Calculated properties

When α-Ti (-0.5% uniaxial strain along [11-20]) is calculated with MEAM (force field), the mean atomic volume is 17.6 Å^3/atom. As measured, unstrained Ti (P63/mmc) has a volume of 17.64 Å³/atom (diffraction).
When ordered Na0.5Rb0.5Au in P4/mmm is calculated with OFR2, the mean atomic volume is 26.1 Å^3/atom.
When Ba3O2Se in P-3m1 is calculated with r²SCAN, the mean atomic volume is 25.6 Å^3/atom.
We ran HSE12s on LaIn2Al2 in I4/mmm and found that its mean atomic volume is 24.4 Å^3/atom.
When MgCeSn in I4/mmm (+1% biaxial strain in the (100) plane) is calculated with PET-OMat-S (machine-learned potential), the mean atomic volume is 28.1 Å^3/atom.
We ran PET-OMat-S (machine-learned potential) on LiAgAl2Te4 in I-42m and found that its mean atomic volume is 30.8 Å^3/atom.
When In4GaP3Sb2 in R3m (at 4 GPa) is calculated with HISS, the mean atomic volume is 26.1 Å^3/atom.
We ran PET-OMat-S (machine-learned potential) on Cu2In4SbPS4 in C222 and found that its mean atomic volume is 24.7 Å^3/atom.
When Sr2AuBiO6 in C2/m (+0.8% biaxial strain in the (010) plane) is calculated with MACE-MPA-0+D3(BJ) (machine-learned potential), the mean atomic volume is 15.4 Å^3/atom.
When Cs2RbInI4 in P2/m is calculated with PBEsol, the mean atomic volume is 49.5 Å^3/atom.
When ordered Sn0.5Ge0.5 in P6_3mc is calculated with PBEsol, the mean atomic volume is 28.5 Å^3/atom.
When InAlSb2 in P-4m2 (+0.8% biaxial strain in the (001) plane) is calculated with LAK, the mean atomic volume is 34.3 Å^3/atom.
When In2GaAlSb3As in P1 (-2% biaxial strain in the (001) plane) is calculated with PET-MAD-S 1.6 (machine-learned potential), the mean atomic volume is 29.6 Å^3/atom.
When CdInPS in R3m (+1.2% uniaxial strain along [0001]) is calculated with r²SCAN, the mean atomic volume is 25.8 Å^3/atom.
When Cs3SeO4H in P-43m is calculated with PBEsol, the mean atomic volume is 24.7 Å^3/atom.
We ran MACE-MPA-0 (machine-learned potential) on K2PBr5 in C2 and found that its mean atomic volume is 42.2 Å^3/atom.